With HSE06, we obtain for Cu<sub>4</sub>AgTi in F-43m a N(E) within ~0.2 eV of E<sub>F</sub> of 0.483 states/eV per atom.
With HSE06, we obtain for BiAg<sub>2</sub>SbSe<sub>4</sub> in P2/m (remark: without LO-TO splitting) a highest-frequency Γ mode without LO–TO splitting of 160 cm⁻¹.
With PBEsol, we obtain for GaB<sub>3</sub>AsBi<sub>3</sub> in Cm a longitudinal wave velocity of the polycrystalline aggregate of 4.307 km s⁻¹, a transverse sound velocity v<sub>t</sub> of the polycrystalline aggregate of 2.594 km s⁻¹ and a Debye characteristic temperature from elastic data of 310.9 K.
With r²SCAN, we obtain for TlLiNa<sub>2</sub>I<sub>4</sub> in Cmmm a mean separation ⟨d⟩ between lithium and its 6 closest neighbors of 3.071 Å.
With r²SCAN, we obtain for NiWF6 in R-3 (remark: doubtful) a m<sub>h</sub>* (harmonic average over directions) of 2.869 m₀.
Calculations on BiSbS<sub>2</sub>O<sub>2</sub> in Cmcm with r²SCAN yield a m<sub>h</sub>* (harmonic average over directions) of 0.717 m₀ and a highest Γ-point phonon frequency of the simulation cell of 522.2 cm⁻¹.
With rVV10, we obtain for SnCu<sub>2</sub>GeO<sub>6</sub> in Pmm2 (remark: not the ground state) a N(E) within ~0.4 eV of E<sub>F</sub> of 0.204 states/eV per atom, a spin polarisation of the electronic states near the Fermi level of -30.00 %, a highest Γ-point phonon frequency of the simulation cell of 702.3 cm⁻¹ and a maximum local spin moment of 0.597 μ_B.
With r2SCAN+SOC, we obtain for TaTi3C2 in Pm an E<sub>form</sub> of -0.74 eV per atom.
With r²SCAN, we obtain for GeSiC<sub>2</sub> in R3m (under 5 GPa) a lowest zone-center optical phonon frequency (negative if imaginary) of 169.6 cm⁻¹, an orientation-averaged phonon thermal conductivity at 300 K of 213.4 W/(m K), a κ<sub>L</sub> along the c axis at 300 K of 153.3 W/(m K) and a mean phonon thermal conductivity κ<sub>ph</sub> at 300 K, excluding phonon-isotope scattering of 284.7 W/(m K).
Calculations on β-MoB (biaxially strained by +1% in the (010) plane) with PBEsol yield a N(E) within ~0.2 eV of E<sub>F</sub> of 0.447 states/eV per atom, an average electron speed at the Fermi level of 5.811 10⁵ m/s, an energy difference ΔE with respect to the unstrained lattice of 3.734 meV/atom and a direction-averaged in-plane stress σ<sub>ip</sub> (positive for tension) of 5.710 GPa.
Calculations on La3ZnN in P4/mmm with PBEsol yield a lowest zone-center optical phonon frequency (negative if imaginary) of 76.13 cm⁻¹, a 300 K lattice-scattering resistivity in the basal plane of 31.86 micro-ohm cm, a phonon-limited electrical resistivity ρ<sub>c</sub> at 300 K of 61.45 micro-ohm cm, a λ<sub>e</sub>-ph of 0.658 and an electron mean free path at 300 K of 3.490 nm.
With r²SCAN, we obtain for Au<sub>4</sub>Cr in I4/m (remark: not the ground state) a N(E) within ~0.2 eV of E<sub>F</sub> of 0.391 states/eV per atom, a spin polarisation of the electronic states near the Fermi level of 20.12 % and a maximum local spin moment of 3.922 μ_B. In the lab, Au4Cr (I4/m) shows an ordered moment of 3.2 μB (Au4X structure, for Cr, literature magnetic measurement).
Calculations on Au<sub>7</sub>Si in Fm-3m with HSE06 yield a lowest zone-center optical phonon frequency (negative if imaginary) of -43.53 cm⁻¹.
With PBEsol+SOC, we obtain for CsCaP in P4/nmm (+0.5% biaxial strain in the (001) plane) a calculated smallest direct gap of 1.792 eV.
With PBEsol, we obtain for TiNi4Ga in Cmmm a N(E) within ~0.2 eV of E<sub>F</sub> of 0.796 states/eV per atom, a shear modulus (VRH average) of 85.63 GPa, a Young's modulus (Voigt–Reuss–Hill average) of 223.3 GPa, a free-carrier plasma energy averaged over all directions of 4.304 eV, a product of resistivity and electron mean free path, averaged over directions of 9.290 10⁻¹⁶ Ω m² and a ν<sub>VRH</sub> of 0.304.
With mBEEF, we obtain for ZnRh<sub>2</sub>Ru in P4/mmm a calculated band gap E<sub>g</sub> of 0.00 eV.